First-principles data

Ga2In2PSb3 (#99) | PBEsol | cell parameter a: 3.884 Å | unit cell dimension c: 13.16 Å | density: 6.401 g/cm³ | mean nearest-neighbour (NN) spacing: 2.732 Å
lanthanum cobalt silicide LaCoSi2 (#63) | HSE06 | computed band gap: 0.00 eV
gamma-InSe (#160), under uniaxial strain of +2% in the [1-100] direction | revM11 | computed min. direct gap: 4.847 eV [lab value: unstrained InSe (rhombohedral, R3m): smallest direct gap = 1.35 eV]
Ta8NiC4S8 (R-3m) | PBEsol | cell parameter a: 6.524 Å | unit cell dimension c: 25.09 Å | density: 9.754 g/cm³ | mean nearest-neighbour (NN) spacing: 2.282 Å | shortest S–neighbor distance in the first coordination shell: 2.349 Å | distance from S to its farthest first-shell neighbor: 2.516 Å
MnCoPdAu6 intermetallic (#8) | r2SCAN | heat of formation: -0.10 eV/atom
tantalum osmium silver oxide TaOsAgO6 (#149) | optB88-vdW | net magnetization: 0.16 μB/atom
Y2Pt3PdGa2 (P3m1) | rev-vdW-DF2 (remark: doubtful: it includes the strain energy of another functional's geometry) | heat of formation: -1.02 eV/atom
barium gold zinc phosphide Ba3Au2Zn2P4 (#164), (0001) plane strained biaxially by -3%, remaining dimensions unchanged | optPBE-vdW | density of electronic states g(E) within roughly 0.4 eV on either side of the Fermi level: 0.189 states/eV per atom | mean in-plane stress σ∥ (positive = tensile): -4.794 GPa
Ir8Li3ZnGe4 (I4/mmm) | MACE-MPA-0 (machine-learned potential) (remark: without LO-TO splitting) | highest-frequency Γ mode without LO–TO splitting: 448 cm^-1
tungsten oxide WO3 (#182) | r2SCAN | volume per atom: 11.9 Å³/atom [lab value: WO3 (P21/c): volume = 13.22 Å³/atom (diffraction)]
NpNi2 intermetallic (#166), under uniaxial strain of +1% in the [0001] direction | r2SCAN | volume per atom: 14.7 Å³/atom [lab value: unstrained NpNi2 (Fd-3m): volume = 14.90 Å³/atom (diffraction)]
Fe7Ga3 intermetallic (#12) | PBEsol | lowest optical phonon frequency at Γ (imaginary shown as negative): 95.21 cm^-1
yttrium oxide Y3O2 (#166) | MACE-MPA-0 (machine-learned potential) (remark: without LO-TO splitting) | highest-frequency Γ mode without LO–TO splitting: 309 cm^-1
MgGa2GeO6 (R3) | HSE06+BSE | optical reflectivity at a wavelength of 589 nm: 11.17 % | refractive index at 589 nm: 2.004
Ga2CS (#122), at the lattice parameters of Al2CS | SevenNet-l3i5 (machine-learned potential) | elastic stiffness constant C44: 67.23 GPa | Voigt-Reuss-Hill Poisson ratio ν_VRH: 0.327 | isotropic aggregate VP: 5.885 km/s | aggregate shear-wave velocity VS: 2.982 km/s | elastic-constant Debye temperature TD: 398.5 K
gallium vanadium sulfide GaVS4 (#30) | r2SCAN | density of electronic states g(E) within roughly 0.4 eV on either side of the Fermi level: 0.388 states/eV per atom